Computed values

[GGA-PBEsol] rhombohedral As1 F1 Tl4 in R-3m: lattice parameter along the a axis = 5.359 angstrom, cell parameter along the c axis = 18.47 angstrom, mass density = 9.885 g/cm³, nearest-neighbor distance averaged over all atoms = 2.690 angstrom, shortest Tl–neighbor distance in the first coordination shell = 2.467 angstrom, maximum first-shell Tl–neighbour separation r_max = 3.112 angstrom
[GGA-PBE] monoclinic Ge1 O7 Si1 Y2 in Pm: lattice parameter along the a axis = 5.209 angstrom, b-axis length = 8.158 angstrom, cell parameter along the c axis = 7.522 angstrom, mass density = 4.313 g/cm³, nearest-neighbor distance averaged over all atoms = 1.785 angstrom, lattice parameter β (conventional cell) = 109.8 °
[PBE+D3(BJ)] WMoS3Se in P3m1: lattice parameter along the a axis = 3.183 angstrom, cell parameter along the c axis = 12.26 angstrom, mass density = 7.022 g/cm³, nearest-neighbor distance averaged over all atoms = 2.426 angstrom, shortest Se–neighbor distance in the first coordination shell = 2.525 angstrom, maximum first-shell Se–neighbour separation r_max = 2.525 angstrom
[GGA-PBEsol] orthorhombic S1 Te2 Zn3 in C222, -2.4% biaxial strain in the (001) plane: lattice parameter along the a axis = 5.693 angstrom, b-axis length = 17.02 angstrom, cell parameter along the c axis = 5.977 angstrom, mass density = 5.545 g/cm³, nearest-neighbor distance averaged over all atoms = 2.430 angstrom, shortest Zn–neighbor distance in the first coordination shell = 2.352 angstrom
[GGA-PBE] CrTe in Fm-3m: lattice parameter along the a axis = 5.722 angstrom, mass density = 6.368 g/cm³, nearest-neighbor distance averaged over all atoms = 2.861 angstrom
[GGA-PBE] cubic perovskite barium titanate: lattice parameter along the a axis = 4.029 angstrom, mass density = 5.919 g/cm³, nearest-neighbor distance averaged over all atoms = 2.182 angstrom, shortest Ti–neighbor distance in the first coordination shell = 2.015 angstrom, maximum first-shell Ti–neighbour separation r_max = 2.015 angstrom; vs experiment: a = 3.98 Å (perovskite (E2_1), indexed as cubic perovskite type), density 6.02 g/cm³ (cubic)
[rev-vdW-DF2] trigonal Hf1 Mo1 S3 Te1 in P3m1, +2% biaxial strain in the (0001) plane: lattice parameter along the a axis = 3.507 angstrom, cell parameter along the c axis = 12.41 angstrom, mass density = 6.257 g/cm³, nearest-neighbor distance averaged over all atoms = 2.558 angstrom, shortest Hf–neighbor distance in the first coordination shell = 2.550 angstrom, maximum first-shell Hf–neighbour separation r_max = 2.571 angstrom
[PBE+D3(BJ)] Bi2SSeTe in R3m, +0.5% biaxial strain in the (0001) plane: lattice parameter along the a axis = 4.192 angstrom, cell parameter along the c axis = 28.50 angstrom, mass density = 7.540 g/cm³, nearest-neighbor distance averaged over all atoms = 2.952 angstrom, shortest S–neighbor distance in the first coordination shell = 2.969 angstrom, maximum first-shell S–neighbour separation r_max = 3.007 angstrom
[GGA-PBEsol] Ti4Si3Ge in P2/m: lattice parameter along the a axis = 4.281 angstrom, b-axis length = 3.614 angstrom, cell parameter along the c axis = 7.539 angstrom, mass density = 4.970 g/cm³, nearest-neighbor distance averaged over all atoms = 2.599 angstrom, lattice parameter β (conventional cell) = 93.82 °
[r²SCAN] tetragonal Ba1 Ca1 O8 W2 in I-4: lattice parameter along the a axis = 5.469 angstrom, cell parameter along the c axis = 11.99 angstrom, mass density = 6.230 g/cm³, nearest-neighbor distance averaged over all atoms = 1.922 angstrom, shortest Ba–neighbor distance in the first coordination shell = 2.668 angstrom, maximum first-shell Ba–neighbour separation r_max = 2.709 angstrom
[rev-vdW-DF2] β-SnSe in Cmcm, -1% biaxial strain in the (010) plane: lattice parameter along the a axis = 4.219 angstrom, b-axis length = 11.81 angstrom, cell parameter along the c axis = 4.236 angstrom, mass density = 6.222 g/cm³, nearest-neighbor distance averaged over all atoms = 2.751 angstrom, shortest Se–neighbor distance in the first coordination shell = 2.751 angstrom; vs experiment: unstrained SnSe (orthorhombic, Pnma): density 6.179 g/cm³ (300 K)
[PBE+D3(BJ)] rhombohedral cadmium iodide in R3m: lattice parameter along the a axis = 4.249 angstrom, cell parameter along the c axis = 122.5 angstrom, mass density = 5.717 g/cm³, nearest-neighbor distance averaged over all atoms = 3.001 angstrom, shortest Cd nearest-neighbor distance = 3.001 angstrom; vs experiment: a = 4.24, c = 123.03 Å (diffraction); CdI2 (α, hexagonal): density 5.67 g/cm³ (303 K)
[rev-vdW-DF2] FeBN2 in P-3m1, at 2 GPa: lattice parameter along the a axis = 2.607 angstrom, cell parameter along the c axis = 12.67 angstrom, mass density = 4.216 g/cm³, nearest-neighbor distance averaged over all atoms = 1.618 angstrom, shortest Fe–neighbor distance in the first coordination shell = 1.731 angstrom, maximum first-shell Fe–neighbour separation r_max = 1.731 angstrom
[PBE+D3(BJ)] Al4Te2SeS in P3m1, -1.6% biaxial strain in the (0001) plane: lattice parameter along the a axis = 3.798 angstrom, cell parameter along the c axis = 16.64 angstrom, mass density = 3.788 g/cm³, nearest-neighbor distance averaged over all atoms = 2.504 angstrom, shortest Se–neighbor distance in the first coordination shell = 2.472 angstrom, maximum first-shell Se–neighbour separation r_max = 2.472 angstrom
[GGA-PBE] Ho2Co2Hg in P4/mbm: lattice parameter along the a axis = 7.086 angstrom, cell parameter along the c axis = 3.878 angstrom
[GGA-PBE] monoclinic Al1 Ga1 O3 in Cm, -1% biaxial strain in the (001) plane: lattice parameter along the a axis = 12.10 angstrom, b-axis length = 2.981 angstrom, cell parameter along the c axis = 5.803 angstrom, mass density = 4.725 g/cm³, nearest-neighbor distance averaged over all atoms = 1.837 angstrom, shortest O–neighbor distance in the first coordination shell = 1.786 angstrom